Computed values

Task: estimate the SevenNet-l3i5 (machine-learned potential) result for SnZrSi2O8 [I-4m2] (remark: without LO-TO splitting).
Answer: highest zone-center phonon 969 cm-1

Task: estimate the DFT (PBEsol) result for a two-dimensional structure of CrTe2 (uniaxial strain of -0.8% parallel to the shortest primitive vector).
Answer: density of states within about 0.2 eV of the Fermi level 0.623 states/eV per atom, spin polarisation near the Fermi level 70.27 %, largest spin moment on one atom 2.459 μB, energy relative to the unstrained cell 0.322 meV/atom and uniaxial stress, positive in tension -0.249 N/m

Q: What does PBE+D3(BJ) give for HfSeTe [C2/m]?
A: The calculated band gap is 0.00 eV.

Task: estimate the SevenNet-0 (machine-learned potential) result for KLiWCl6 [F-43m].
Answer: lowest optical phonon at the zone centre (negative if imaginary) -154.0 cm⁻¹

Q: What does DFT (PBE) give for MnIn2O4 [Fd-3m] (+0.75% biaxial strain in the (001) plane)?
A: The density is 6.060 g/cm³, the mean distance to the nearest neighbour is 2.131 Å, the shortest distance from In to its first shell of neighbours is 2.208 Å, the longest distance from In to its first shell of neighbours is 2.223 Å and the strain normal to the (001) plane is -0.863 %.

Task: estimate the PET-OMat-S (machine-learned potential) result for Pd2GeSi [Cm].
Answer: volume 15.9 Å³/atom

Q: What does GFN1-xTB (tight binding) give for InGa5P6 [Cm]?
A: The shear modulus (Hill average) is 37.85 GPa and the Young's modulus (Hill average) is 96.40 GPa.

Q: What does DFT (PBEsol) give for Hg10SSe8Te [No. 8]?
A: The volume is 29.2 Å³/atom.

Task: estimate the DFT (PBEsol) result for GeYSbS4 [No. 119].
Answer: lattice constant a 5.418 Å, lattice constant c 10.71 Å, density 4.347 g/cm³, mean distance to the nearest neighbour 2.679 Å, shortest distance from Ge to its first shell of neighbours 2.646 Å and longest distance from Ge to its first shell of neighbours 2.709 Å

Q: What does DFT (PBEsol) give for CdHgSTe [No. 160] (under 1 GPa) (remark: without LO-TO splitting)?
A: The highest zone-center phonon is 264 cm-1.

Q: What does DFT (PBE) give for Sr2ScTaO6 [No. 123]?
A: The calculated band gap is 1.39 eV.

Task: estimate the revTPSS result for RhAl3 [No. 221] (+1% [111] uniaxial strain).
Answer: density of states within about 0.2 eV of the Fermi level 0.309 states/eV per atom, mean Fermi velocity 6.138 10⁵ m/s, energy relative to the unstrained cell 0.674 meV/atom and uniaxial stress, positive in tension 1.542 GPa

Task: estimate the RPBE result for MnFePdCo [No. 99].
Answer: magnetic moment 2.20 μB/atom

Q: What does DFT (PBEsol) give for Ba2SnTiO6 [P4/mmm] (on the lattice of Pb2SnTiO6)?
A: The calculated band gap is 1.92 eV.

Q: What does rev-vdW-DF2 give for Ge2As2Te5 [No. 164]?
A: The lattice constant a is 4.150 Å, the lattice constant c is 16.68 Å, the density is 6.231 g/cm³, the mean distance to the nearest neighbour is 2.915 Å, the shortest distance from As to its first shell of neighbours is 2.857 Å and the longest distance from As to its first shell of neighbours is 3.028 Å.
Experiment gives Ge2As2Te5 (P-3m1) a = 4.084, c = 17.01 Å (trigonal) and a density of 6.3 g/cm³ (trigonal, X-ray density).

Task: estimate the r2SCAN meta-GGA result for ordered Zr0.25Ti0.75Re2 [No. 156] (shear strain of +4.5% between the [11-20] and [1-100] directions).
Answer: density of states within about 0.4 eV of the Fermi level 0.953 states/eV per atom, energy relative to the unstrained cell 6.569 meV/atom and shear stress 2.783 GPa

Task: estimate the GFN1-xTB (tight binding) result for In2GaP3 [No. 156] (biaxial ε_∥ = +1%, (0001) plane).
Answer: volume 25.2 Å³/atom

Task: estimate the revPBE result for ordered Ge0.125Si0.875 [No. 115] (biaxial ε_∥ = -1%, (001) plane).
Answer: lowest optical phonon at the zone centre (negative if imaginary) 102.0 cm⁻¹

Q: What does DFT (PBE) give for Na2Li2TeSe3 [No. 156] (under 1 GPa)?
A: The change in volume is -3.710 %.

Q: What does DFT (PBEsol) give for AgMgN [No. 194]?
A: The lowest optical phonon at the zone centre (negative if imaginary) is -140.8 cm⁻¹.

Q: What does r2SCAN meta-GGA give for ordered CoGe0.25Si0.75 [No. 4] (+2.4% [010] uniaxial strain)?
A: The density of states within about 0.4 eV of the Fermi level is 0.484 states/eV per atom, the energy relative to the unstrained cell is 4.527 meV/atom and the uniaxial stress, positive in tension is 5.417 GPa.

Task: estimate the DFT (PBE) result for Co21Ga2B6 [Fm-3m].
Answer: largest spin moment on one atom 1.670 μB

Task: estimate the DFT (PBE) result for Ga2CO [No. 156] (under 2.5 GPa).
Answer: change in volume -1.881 %

Task: estimate the DFT (PBE) result for ordered Mg0.25Zn0.75O [No. 8] (biaxial ε_∥ = +1.2%, (100) plane).
Answer: calculated smallest direct gap 1.353 eV
When Mg0.25Zn0.75O (alloy, wurtzite, P63mc) is measured, the band gap is 3.8 eV (film, 300 K, optical absorption).